Computed values

Task: estimate the r²SCAN result for AlMo (space group P4/mmm).
Answer: density of states within about 0.2 eV of the Fermi level 0.597 states/eV per atom and mean Fermi velocity 7.348 10⁵ m/s

Q: What does GGA-PBEsol give for PbSi$_5$C$_5$Sn (space group Pm) (on the lattice of GeSi5C5Sn)?
A: The density of states within about 0.4 eV of the Fermi level is 0.166 states/eV per atom.

Q: What does r2SCAN+D3(BJ) give for W$_4$S$_3$Se$_5$ (space group P3m1) (+2.25% uniaxial strain along [0001])?
A: The electron effective mass is 0.41 electron masses.

Task: estimate the PET-OMat-S+D3(BJ) (machine-learned potential) result for AlB$_3$N$_2$P$_2$ (space group Imm2) (remark: without LO-TO splitting).
Answer: highest zone-center phonon 1166 cm⁻¹

Q: What does r²SCAN give for an ultrathin sheet of FeCoTe2 (remark: doubtful)?
A: The work function is 4.07 eV.

Q: What does HSEsol give for Sr$_2$TiFeO$_6$ (space group P4/mmm)?
A: The magnetic moment is 0.40 μB per atom.

Q: What does GGA-PBEsol give for EuSrTi2O6 (space group I-42m) (+2% biaxial strain in the (100) plane, other dimensions held) (remark: doubtful)?
A: The density of states within about 0.2 eV of the Fermi level is 0.616 states/eV per atom and the spin polarisation near the Fermi level is 68.71 %.

Task: estimate the GGA-PBE result for α-cristobalite SiO2 (space group P41212).
Answer: volume 15.5 Å³ per atom
Measurements on SiO2 (P41212) find a volume of 14.11 Å³/atom (10 K, diffraction).

Task: estimate the HSE06@PBE result for Pb4SSe3 (space group Pmm2).
Answer: calculated band gap 0.63 eV

Task: estimate the r2SCAN+D3(BJ) result for NbS2Cl2 (space group C2/m) (-0.8% uniaxial strain along [100]).
Answer: volume 21.4 Å³ per atom
Measurements on unstrained NbS2Cl2 (C2/m) find a volume of 21.90 Å³/atom (diffraction).

Q: What does r2SCAN+rVV10 give for diamond-structure Pb (space group Fd-3m)?
A: The volume is 40.9 Å³ per atom.
Measurements on Pb (Fm-3m) find a volume of 30.32 Å³/atom (diffraction).

Q: What does GGA-PBE give for CaZrTe$_3$ (space group P6$_3$/mmc) (remark: doubtful)?
A: The density of states within about 0.2 eV of the Fermi level is 0.459 states/eV per atom.

Q: What does HSE06@PBE give for a 2D form of thallium gallium ditelluride (TlGaTe$_2$) (+1.5% uniaxial strain in its plane, at right angles to a shortest lattice vector, other dimensions held)?
A: The calculated band gap is 1.23 eV.

Q: What does PBE+U give for RbGdSiS4 (space group P21)?
A: The magnetic moment is 1.00 μB per atom.

Task: estimate the r²SCAN result for cubic strontium tin oxide (space group Pm$\bar{3}$m).
Answer: volume 13.5 Å³ per atom
In the lab, SrSnO3 (Pnma) shows a volume of 13.07 Å³/atom (diffraction).

Q: What does MACE-MPA-0 (machine-learned potential) give for IrCoAl$_4$ (space group Cmmm) (-0.75% uniaxial strain along [100])?
A: The volume is 15.9 Å³ per atom.

Task: estimate the r²SCAN result for Ni$_4$GeSi$_3$ (space group R3) (-1% biaxial strain in the (0001) plane).
Answer: volume 11.4 Å³ per atom

Task: estimate the r²SCAN result for ZrTi$_3$N$_4$ (space group Cmmm).
Answer: density of states within about 0.2 eV of the Fermi level 0.415 states/eV per atom

Task: estimate the GGA-PBEsol result for BaTi$_2$HfO$_6$ (space group R32) (at 6 GPa).
Answer: lattice constant a 5.538 Å, lattice constant c 13.03 Å, density 7.306 g/cm³ and mean distance to the nearest neighbour 2.013 Å

Q: What does GGA-PBE give for Nd$_2$SbO$_2$ (space group I4/mmm) (-1% biaxial strain in the (110) plane)?
A: The lattice constant a is 3.955 Å, the lattice constant c is 13.57 Å, the density is 6.918 g/cm³, the mean distance to the nearest neighbour is 2.552 Å, the shortest distance from Nd to its first shell of neighbours is 2.303 Å and the longest distance from Nd to its first shell of neighbours is 2.303 Å.
In the lab, unstrained Nd2SbO2 (I4/mmm) shows a = 3.965 Å (single crystal, 293 K, single-crystal X-ray diffraction).

Task: estimate the PET-MAD-S 1.6 (machine-learned potential) result for Hf$_2$W (space group Cmmm) (+1.2% uniaxial strain along [010]).
Answer: volume 19.8 Å³ per atom

Q: What does MACE-MPA-0 (machine-learned potential) give for zirconium digermanide (ZrGe$_2$) (space group Cmcm) (+2.4% uniaxial strain along [100])?
A: The energy relative to the unstrained cell is 5.953 meV/atom and the uniaxial stress, positive in tension is 4.252 GPa.

Task: estimate the r2SCAN+rVV10 result for CdZnS2 (space group R3m).
Answer: volume 22.1 Å³ per atom

Task: estimate the GW (G₀W₀@PBE) result for rhombohedral double perovskite Ba$_2$BiSbO$_6$ (+1.6% biaxial strain in the (10-10) plane).
Answer: calculated band gap 2.77 eV

Task: estimate the PET-OMat-S (machine-learned potential) result for LaNdBi$_2$ (space group R$\bar{3}$m).
Answer: volume 35.8 Å³ per atom

Task: estimate the PET-OMat-S (machine-learned potential) result for Fe$_3$Ag$_3$Se$_4$ (space group Cm).
Answer: shear modulus (Hill average) 16.56 GPa and Young's modulus (Hill average) 44.68 GPa

Q: What does LDA give for PtNi2 (space group I4/mmm) (+1.6% uniaxial strain along [110])?
A: The calculated band gap is 0.00 eV.

Q: What does GGA-PBE give for SnGeSi$_6$ (space group Amm2) (+1.6% uniaxial strain along [010])?
A: The volume is 22.8 Å³ per atom.

Q: What does GGA-PBE give for Dy2Co12P7 (space group P-6)?
A: The volume is 12.0 Å³ per atom.

Q: What does GGA-PBE give for In$_2$NAs (space group P3m1) (+1% biaxial strain in the (0001) plane, other dimensions held)?
A: The density of states within about 0.2 eV of the Fermi level is 0.203 states/eV per atom, the energy relative to the unstrained cell is 1.826 meV/atom and the mean in-plane stress, positive in tension is 1.408 GPa.

Q: What does GGA-PBE give for RbLiTa$_2$O$_6$ (space group Pmm2) (+2% uniaxial strain along [100], other dimensions held)?
A: The electron effective mass is 0.49 electron masses.

Q: What does GGA-PBEsol give for Pb$_2$In (space group I4/mmm) (remark: without LO-TO splitting)?
A: The highest zone-center phonon is 84 cm⁻¹.